Computed values

SiPN3 (P2_1); HSE06; theoretical E_g^dir 5.93 eV
Ge3P4 (P-43m); HSE06; theoretical E_g^dir 0.81 eV
CoPt3O6 (Cmmm); HSE06; theoretical E_g^dir 1.34 eV
Rb2SnTe4 (P2_1/c); HSEsol; theoretical E_g^dir 1.91 eV; mass per unit volume 4.56 g/cc; E_hull (compound itself excluded from the hull) 19 meV/atom
PbCeV2O8 (I-4m2); r2SCAN+U+rVV10; theoretical E_g^dir 0.80 eV
ordered Mg0.5Zn0.5O (Pna2_1); HSE06; theoretical E_g^dir 3.87 eV; mass per unit volume 4.26 g/cc; E_hull (compound itself excluded from the hull) 40 meV/atom [observed: Mg0.5Zn0.5O (alloy, P63mc): band gap = 4.5 eV (film)]
Ba3Cr2MoO9 (P6_3/mmc); r²SCAN; theoretical E_g^dir 1.18 eV
CrUO4 (chromium uranate) (Pbcn); r2SCAN+U; theoretical E_g^dir 1.43 eV
β-dicalcium silicate (P2_1/c); r2SCAN0; theoretical E_g^dir 7.93 eV; mass per unit volume 3.37 g/cc; E_hull (compound itself excluded from the hull) 16 meV/atom [observed: density = 3.2 g/cm³ (β)]
Ga4SnSb2Se (I-42m); HSE06; theoretical E_g^dir 0.67 eV
Ba2SrThTe7 (Imm2); HSE06; theoretical E_g^dir 0.71 eV; mass per unit volume 5.93 g/cc; E_hull (compound itself excluded from the hull) 44 meV/atom
MgO (magnesium oxide) (Pm-3m); HSE06; theoretical E_g^dir 5.29 eV [observed: MgO (magnesia, Fm-3m): band gap = 7.8 eV]
KInO2 (R-3m); HSE06; theoretical E_g^dir 3.87 eV
RbGd2CuTe4 (Cmcm); HSE06; theoretical E_g^dir 1.50 eV
CsNbN2 (Fd-3m); HSE06; theoretical E_g^dir 2.58 eV
Ba4P2O (I4/mmm); HSE06; theoretical E_g^dir 1.28 eV; theoretical fundamental gap including spin–orbit effects 1.25 eV
Ag2HgSiSeS3 (Pmn2_1); HSE06; theoretical E_g^dir 1.37 eV; theoretical fundamental gap including spin–orbit effects 1.37 eV
BeB2C2 (Pmmn); HSE06; theoretical E_g^dir 1.68 eV
SrAgP (P6_3/mmc); HSE06; theoretical E_g^dir 0.89 eV
CaVSiO5 (P2_1/c); HSE06; theoretical E_g^dir 2.89 eV; mass per unit volume 3.65 g/cc; E_hull (compound itself excluded from the hull) 5 meV/atom
rock-salt barium selenide (Fm-3m); HSE06; theoretical E_g^dir 3.04 eV; theoretical fundamental gap including spin–orbit effects 2.66 eV [observed: smallest direct gap = 3.66 eV (NaCl type, single crystal, 2 K, direct gap at X point), band gap = 3.42 eV (NaCl structure, 2 K, indirect, X-Gamma)]
Na3LaO3 (Pm-3m); HSE06; theoretical E_g^dir 2.33 eV
Tl2BaO2 (R-3m); HSE06; theoretical E_g^dir 2.70 eV
chalcopyrite CuAlSe2 (I-42d); HSE06; theoretical E_g^dir 2.33 eV [observed: band gap = 2.67 eV (295 K)]